First-principles data

## CsIrSe2 in P63/mmc, hexagonal
HSE06 results
calculated smallest direct gap: 2.073 eV
hole mass (harmonic mean over directions): 0.741 m_e
shear modulus (Hill average): 35.41 GPa
Young's modulus (Hill average): 89.31 GPa
elastic constant C11: 138.1 GPa
elastic constant C12: 48.26 GPa

## LiAlTe2 in I-42d
optB88-vdW results
calculated smallest direct gap: 2.420 eV

## SiSSe in Cmmm, orthorhombic, under an applied pressure of 2 GPa
HSE06+D3(BJ) results
calculated smallest direct gap: 2.951 eV

## BeCd2S2Se in Imm2
HSE06 results
calculated smallest direct gap: 2.258 eV

## TeSe3O in P1, triclinic, (010) plane strained biaxially by +2%
r2SCAN50 results
calculated smallest direct gap: 4.620 eV

## HfWMo2S8 in C2, monoclinic
HSE06 results
calculated smallest direct gap: 0.367 eV

## In7AlAs8 in R3m, rhombohedral
PBE0-1/3 results
calculated smallest direct gap: 1.615 eV

## SrZn2O3 in Immm, orthorhombic
HSE06 results
calculated smallest direct gap: 3.601 eV

## Rb3NaI8 in Cm, monoclinic
DD-RSH-CAM+SOC results
calculated smallest direct gap: 2.261 eV

## InGaS3 in Cmc21, orthorhombic, (010) plane strained biaxially by +0.75%
PBEsol+D3(BJ) results
calculated smallest direct gap: 1.702 eV
observed: unstrained InGaS3 (P61): band gap = 2.73 eV (imaging spectroscopic ellipsometry)

## copper indium telluride (CuInTe2) in R3m, rhombohedral
MVS results
calculated smallest direct gap: 0.182 eV
observed: CuInTe2 (I-42d): band gap = 1.0 eV

## aluminum phosphide (AlP) in P42/mnm, tetragonal
HSE06 results
calculated smallest direct gap: 2.582 eV
observed: AlP (cubic, F-43m): smallest direct gap = 3.6 eV (4.2 K, at Γ point)

## CaZnO2 in Cmcm, orthorhombic
B1WC results
calculated smallest direct gap: 3.657 eV

## Cs2SeCl4Br2 in I4/mmm, tetragonal, (001) plane strained biaxially by +3%
r2SCAN results
calculated smallest direct gap: 2.655 eV

## CsK3AuCl3 in Pm-3m, cubic, (111) plane strained biaxially by -3%
HSE06 results
calculated smallest direct gap: 4.695 eV

## Ca2MgO3 in Immm, orthorhombic, under an applied pressure of 4.5 GPa
CAM-B3LYP results
calculated smallest direct gap: 9.417 eV

## CdMgS2 in Pmn21, orthorhombic, [001] axis strained by +2.4%, remaining dimensions unchanged
r2SCANh results
calculated smallest direct gap: 2.990 eV

## PbCd2S3 in Imm2, orthorhombic, under uniaxial strain of +4.5% in the [001] direction
HSE06 results
calculated smallest direct gap: 2.651 eV

## Na2ZnO2 in Ibam, orthorhombic
LAK results
calculated smallest direct gap: 2.076 eV

## MgCdHg2S4 in P3m1, trigonal, at the lattice parameters of MgCdHg2Se4
HSE06 results
calculated smallest direct gap: 1.026 eV

## magnesium orthosilicate (Mg2SiO4) in P-3m1, trigonal, (0001) plane strained biaxially by +1%
HSE06 results
calculated smallest direct gap: 6.567 eV
observed: unstrained Mg2SiO4 (forsterite, Pnma): band gap = 7.8 eV

## In5P2As2Sb in I-4m2, tetragonal
rSCAN results
remark: doubtful: the gap is so narrow that the bands may be crossed or inverted
calculated smallest direct gap: 0.128 eV

## GeSi7 in P-43m, cubic, under uniaxial strain of -1.2% in the [111] direction
mTASK results
calculated smallest direct gap: 0.923 eV

## TiSi3O8 in C2/m, monoclinic
LDA results
calculated smallest direct gap: 1.712 eV